| Compound | Symmetry | System | lab value | Method | Calculated E_gap [eV] |
|---|---|---|---|---|---|
| Nb2Mo2O11 | #166 | atomically thin sheet, 1 layer | - | HSE06+D3 | 3.7 |
| CrTi2Te4 | #12 | - | - | PBEsol+DMFT | 0.0 |
| CdPbAsSb | #24 | - | - | HSE06 hybrid DFT | 0.0 |
| Pd5Cu2Sb(100) surface | #139 | 4.0 Å film | - | PBEsol+DMFT | 0.0 |
| Ca2CuO2Cl2(100) surface | #139 | 3.8 Å film | bulk Ca2CuO2Cl2 (I4/mmm): band gap 2.0 eV (single crystal, 77 K, scanning tunnelling spectroscopy) | HSEsol | 0.0 |
| LaTi2Ga4(100) surface | #139 | 6.8 Å film | - | HSE06 hybrid DFT | 0.0 |
| AuAgSb(110) surface | #216 | 9.1 Å film | - | HSEsol | 0.0 |
| Co4Cu5 | I4/mmm | - | - | mBEEF | 0.0 |
| Y3GeTe2 | P-3m1 | (11-20) surface, 8.5 Å film | - | DFT (PBEsol) | 0.0 |
| Rb2HfF6 | P-3m1 | (11-20) surface, 9.1 Å film | - | DFT-LDA | 6.2 |
| AlB2-type YB2 | P6/mmm | (10-11) surface, 15.9 Å film | bulk YB2 (P6/mmm): band gap 0 eV (metallic, no gap) | HSE06 hybrid DFT | 0.0 |
| Ca2Ni2GaC(100) surface | #71 | 4.0 Å film | - | HSE06 hybrid DFT | 0.0 |